Simulation summary

Formula & Symmetry & Method & Volume [Å³/atom] & measured \\
\hline
CoTe2 & Pnnm & PBEsol & 21.0 & volume 21.60 Å³/atom (diffraction) \\
In$_4$P$_2$AsSb & P1, triclinic & GFN1-xTB (tight binding) & 28.6 & - \\
chalcopyrite AgAlSe$_2$ & - & PBEsol & 24.1 & volume 23.83 Å³/atom (diffraction) \\
TiSn2SiO8 & P3m1 & rigid-ion Morse (force field) & 24.2 & - \\
Sn$_2$GeSiO$_8$ & Imm2, orthorhombic & PBEsol & 10.4 & - \\
Al4TeSSe2 & P3m1 & r2SCAN+D4 & 25.8 & - \\
SnGeSeTe & R3m & MACE-MPA-0 (machine-learned potential) & 28.6 & - \\
PtCoCu4Ni2 & P4/mmm & PET-OMat-S (machine-learned potential) & 12.0 & - \\
TiGe2O6 & C2 & PBEsol & 15.2 & - \\
Ti$_2$Co$_2$SbAs & P$\bar{4}$m2, tetragonal & r2SCAN+rVV10 & 15.4 & - \\
Si$_7$C & P$\bar{4}$3m, cubic & PET-OMat-S (machine-learned potential) & 17.5 & - \\
Ru & Fm-3m & PBEsol & 13.4 & Ru (P63/mmc): volume 13.57 Å³/atom (diffraction) \\
Hg$_2$GeSe$_4$ & C2, monoclinic & PBEsol & 26.1 & Hg2GeSe4 (I-4): volume 25.87 Å³/atom (150 K, diffraction) \\
Al & Fm-3m & optB88-vdW & 16.7 & volume 16.60 Å³/atom (diffraction) \\
Sb$_2$Te$_3$ & R$\bar{3}$m, rhombohedral & PET-MAD-S 1.6+D3(BJ) (machine-learned potential) & 32.9 & volume 31.97 Å³/atom (302 K, diffraction) \\
orthorhombic Ag$_3$Sn & - & LDA & 17.7 & volume 18.49 Å³/atom (diffraction) \\